First-principles data

Task: estimate the EAM (force field) result for MoW$_3$ (C2/m, no. 12) (chemically ordered, R-3m).
Answer: energy relative to the ordered P2/m structure 0.377 meV per atom

Task: estimate the PBEsol result for NiPdFeMn (P4mm, no. 99) ([100]–[001] shear strain: +1.12%).
Answer: mean NN distance 2.513 angstrom, shortest center-to-vertex distance in the Ni coordination polyhedron 2.462 angstrom and distance from Ni to its farthest first-shell neighbor 2.670 angstrom

Q: What does SevenNet-0 (machine-learned potential) give for ZrHfS$_4$ (P-4m2, no. 115)?
A: The formation energy is -1.39 eV/atom.

Task: estimate the PBE result for rocksalt silver(I) chloride ((111) biaxial strain, ε$_∥$ = +2.4%, ε$_⊥$ = 0) (remark: without LO-TO splitting).
Answer: maximum zone-center phonon frequency (no LO-TO splitting) 71 1/cm
In the lab, unstrained AgCl (Fm-3m) shows a highest zone-centre phonon of 105 cm⁻¹ (290 K, far-infrared reflection).

Q: What does vdW-DF-C09 give for MoTa$_5$N$_6$ (P-6m2, no. 187) ((0001)-plane biaxial strain: +2.4%)?
A: The average volume per atom is 11.0 Å3/atom.

Task: estimate the HSE06@PBE result for Al$_3$Ga$_2$InN$_6$ (P3m1, no. 156) (-3% strain along the [0001] axis, no transverse cell relaxation).
Answer: calculated minimum direct band gap 2.582 eV

Task: estimate the PBEsol result for NbHf$_3$O$_8$ (Amm2, no. 38).
Answer: a 3.550 angstrom, lattice parameter b 7.091 angstrom, c 10.18 angstrom, mass per unit volume 9.802 g cm⁻³, mean NN distance 2.048 angstrom and shortest center-to-vertex distance in the Hf coordination polyhedron 2.047 angstrom

Q: What does GFN1-xTB (tight binding) give for anatase (titania) (pressure: 4 GPa)?
A: The average volume per atom is 9.8 Å3/atom.
Measurements on TiO2 (I41/amd) at ambient pressure find a volume of 11.37 Å³/atom (298 K, diffraction).

Task: estimate the r2SCAN result for Co3Ti2Si4 (P-3m1) (remark: doubtful: it includes the strain energy of another functional's geometry).
Answer: formation energy -0.35 eV/atom

Task: estimate the PBE+D3 result for AlB$_3$N$_4$ (R3m, no. 160) (pressure: 4.5 GPa).
Answer: CBM effective mass 0.46 m0

Task: estimate the PBEsol0 result for GeSi$_3$ (P3m1, no. 156) ((10-10)-plane biaxial strain: +2%).
Answer: calculated minimum direct band gap 2.037 eV

Task: estimate the r2SCAN+D3(BJ) result for MoWTa$_2$S$_8$ (Cm, no. 8) ((001) biaxial strain, ε$_∥$ = +2.4%, ε$_⊥$ = 0).
Answer: mean NN distance 2.429 angstrom, shortest center-to-vertex distance in the W coordination polyhedron 2.411 angstrom and distance from W to its farthest first-shell neighbor 2.437 angstrom

Q: What does HSE06+D3(BJ) give for TiSiC$_2$ (Cm, no. 8) (pressure: 3 GPa)?
A: The calculated VBM–CBM gap is 1.69 eV.

Task: estimate the LDA result for a sheet of In6TeSSe4 (remark: doubtful: it includes the strain energy of another functional's geometry).
Answer: formation energy -0.40 eV/atom

Q: What does PBE give for PdCoNi$_2$ (P4/mmm, no. 123)?
A: The mass per unit volume is 9.707 g cm⁻³, the mean NN distance is 2.500 angstrom, the a is 2.599 angstrom, the c is 7.162 angstrom and the average Ni-site bond length (13 nearest neighbors) is 2.633 angstrom.

Q: What does GW (G0W0 from PBE) give for TiGeC$_2$ (P6$_3$mc, no. 186) ((0001)-plane biaxial strain: +0.8%)?
A: The calculated VBM–CBM gap is 1.61 eV.

Q: What does WC give for TaW4Mo3 (Cmmm) (+2% uniaxial strain along [010])?
A: The DOS within ~0.2 eV of E$_F$ is 0.472 states/eV per atom.

Q: What does PBEsol give for Li2CaSiO4 (I-42m)?
A: The calculated minimum direct band gap is 5.848 eV.

Q: What does PBE give for AgCrSe2 (R3m) (+1% biaxial strain in the (0001) plane)?
A: The lowest ω$_{opt}$(Γ) (< 0 if imaginary) is 41.23 1/cm.

Task: estimate the rev-vdW-DF2 result for SiCN$_2$H$_5$BrCl$_2$ (Pmm2, no. 25) (pressure: 2 GPa).
Answer: a 5.313 angstrom, lattice parameter b 5.646 angstrom, c 5.525 angstrom, mass per unit volume 2.244 g cm⁻³, mean NN distance 1.499 angstrom and shortest center-to-vertex distance in the C coordination polyhedron 1.090 angstrom

Task: estimate the PBEsol result for SnSi$_2$Ge$_3$ (P3m1, no. 156) (uniaxially strained by -1% along [1-100]).
Answer: calculated VBM–CBM gap 0.00 eV

Q: What does PET-OMat-S (machine-learned potential) give for monoclinic In₂AlGaN₄ (Cm) ((100) plane strained biaxially by -1%)?
A: The strain-induced change in total energy is 2.635 meV per atom and the average in-plane stress (tensile positive) is -3.175 GPa.

Task: estimate the PBE result for GaInNAs (R3m, no. 160) ((0001)-plane biaxial strain: -2%).
Answer: average volume per atom 19.1 Å3/atom

Q: What does SevenNet-l3i5 (machine-learned potential) give for W6FeNi (Pm-3)?
A: The G$_{VRH}$ is 87.36 GPa, the Hill Young's modulus E$_H$ is 232.6 GPa, the elastic tensor component C$_{11}$ is 436.0 GPa, the elastic tensor component C$_{12}$ is 126.1 GPa, the elastic tensor component C$_{44}$ is 58.35 GPa and the ν$_{VRH}$ is 0.331.

Q: What does PET-OMat-S (machine-learned potential) give for Cd5S2Se2Te (I-4m2) (remark: without LO-TO splitting)?
A: The maximum zone-center phonon frequency (no LO-TO splitting) is 251 1/cm.

Task: estimate the PBEsol result for LaBiAl2O6 (I-42m) (-0.75% uniaxial strain along [100]).
Answer: CBM effective mass 0.29 m0

Q: What does PBE0 give for MgGeN2 (P3m1) (-0.75% biaxial strain in the (0001) plane)?
A: The calculated VBM–CBM gap is 2.16 eV.
Experiment gives MgGeN2 (Pna21) a band gap of 4.28 eV (film, optical transmittance).

Q: What does rVV10 give for SnGeTe$_2$ (Pmn2$_1$, no. 31)?
A: The a is 4.397 angstrom, the lattice parameter b is 12.27 angstrom, the c is 4.755 angstrom, the mass per unit volume is 5.781 g cm⁻³ and the mean NN distance is 2.912 angstrom.

Task: estimate the PET-OMat-S (machine-learned potential) result for VLaO$_2$S (P4/mmm, no. 123) (remark: not the ground state).
Answer: G$_{VRH}$ 54.04 GPa, Hill Young's modulus E$_H$ 141.6 GPa, elastic tensor component C$_{11}$ 241.6 GPa, elastic tensor component C$_{12}$ 139.6 GPa, elastic tensor component C$_{13}$ 32.75 GPa and elastic tensor component C$_{33}$ 242.6 GPa

Task: estimate the PET-OMat-S+D3(BJ) (machine-learned potential) result for In4AlP3Sb2 (Cm) (remark: without LO-TO splitting).
Answer: maximum zone-center phonon frequency (no LO-TO splitting) 404 1/cm

Q: What does PET-OMat-S (machine-learned potential) give for Pb$_7$SeTe$_6$ (C2/m, no. 12) ((001)-plane biaxial strain: -0.8%)?
A: The average volume per atom is 34.4 Å3/atom.

Q: What does GW (G0W0 from PBE) give for GaIn$_3$P$_4$ (P-43m, no. 215) (uniaxially strained by -1.2% along [110])?
A: The calculated VBM–CBM gap is 1.35 eV.
Experiment gives In0.75Ga0.25P (P63mc) a band gap of 1.6 eV (nanostructure, 10 K, photoluminescence assigned to band-to-band emission).